DFT results

(11-20)-oriented GaAlNP surface (space group P3m1, trigonal), thickness t = 5.3 Å / HSE / calculated lowest direct bandgap 2.229 eV
GeS (space group R3m), (11-20) surface, 3.8 Å film / HSEsol (remark: doubtful: the cells may differ in a second way, such as a distortion that only some of them made, so their differences needn't come from the stated change) / calculated lowest direct bandgap 2.192 eV [measured: bulk GeS (Pnma): smallest direct gap = 1.59 eV (single crystal, 295 K, photoreflectance)]
Ge2Si3 (space group C2/m), (001) surface, 10.7 Å film, hydrogen-capped / HSE06@PBE / calculated lowest direct bandgap 1.968 eV
(11-20)-oriented InAl2P2As surface (space group P3m1, trigonal), thickness t = 10.0 Å / GGA-PBEsol / calculated lowest direct bandgap 1.152 eV
Cd2AsBr (space group P3m1), (11-20) surface, 4.4 Å film / GGA-PBEsol / calculated lowest direct bandgap 2.185 eV
GaAlO3 (space group R-3), (11-20) surface, 4.9 Å film / GGA-PBEsol / calculated lowest direct bandgap 2.124 eV [measured: GaAlO3 (alloy, R-3c): band gap = 6.45 eV (film, XPS energy-loss onset)]
(0001)-oriented β-Ge3N4 surface (space group P6_3/m, hexagonal), thickness t = 6.2 Å / HSE06@PBE / calculated lowest direct bandgap 2.395 eV
In3GaTe2Se2 (space group Cm, monoclinic) / PBE+D3(BJ) (remark: doubtful: the gap is so narrow that the bands may be crossed or inverted) / calculated lowest direct bandgap 0.077 eV
(010)-oriented orthorhombic ZnGeN2 surface, thickness t = 6.5 Å / GGA-PBE / calculated lowest direct bandgap 1.656 eV [measured: bulk ZnGeN2 (orthorhombic, Pna21): band gap = 3.3 eV]
chalcopyrite LiInSe2 (space group I-42d) / DFT-LDA / calculated lowest direct bandgap 1.478 eV [measured: LiInSe2 (orthorhombic, Pna21): band gap = 2.86 eV (direct)]
NaN3 (space group C2/m), (100) surface, 17.7 Å film / HSE06@PBE / calculated lowest direct bandgap 5.369 eV
(11-20)-oriented CdPbSSe surface (space group R3m, rhombohedral), thickness t = 6.1 Å / GGA-PBEsol / calculated lowest direct bandgap 2.070 eV